NbRh₂Pd (space group P4/mmm, No. 123), Au_Pd center, 1-in-8 replacement
functional: WC
density of electronic states g(E) within roughly 0.4 eV on either side of the Fermi level: 0.646 states/eV per atom

HfGeO₄ (space group P2₁2₁2, No. 18), neutral V_Hf center, 24-site supercell
functional: DFT-r2SCAN
mean radial displacement of the defect's first coordination shell (positive outward): 0.099 Å
maximum atomic displacement in the host lattice: 0.214 Å

CuSbSTe (space group C2/m, No. 12)
functional: HSE06+D3(BJ)
theoretical band gap Eg: 0.82 eV

Si2S3 (space group R-3)
functional: r²SCAN+rVV10
average volume per atom: 20.3 A^3/atom

VNiGa (space group I4mm, No. 107), (110)-oriented surface, 11.3 Å thick
functional: DFT-HSE06
remark: doubtful: it includes the strain energy of another functional's geometry
specific surface energy: 1.92 J m-2

HgSnSe (space group P3m1, No. 156), (112̄0)-oriented surface, 6.2 Å thick
functional: DFT (LDA)
ionization energy: 5.04 eV

ZnV₂O₆ (space group Amm2, No. 38)
functional: PBEsol+U
remark: without LO-TO splitting
top zone-centre optical mode: 1057 cm-1
observed: ZnV2O6 (C2/m): highest zone-centre phonon = 914 cm⁻¹ (powder, Raman)

LiCaAs (space group P4/nmm, No. 129)
functional: MACE-MPA-0+D3(BJ) (machine-learned potential)
elastic stiffness c44: 37.56 GPa
Hill-averaged Poisson ratio: 0.211
vL (polycrystal): 5.296 km/s
polycrystalline transverse sound velocity: 3.207 km/s
Debye characteristic temperature from elastic data: 389.2 K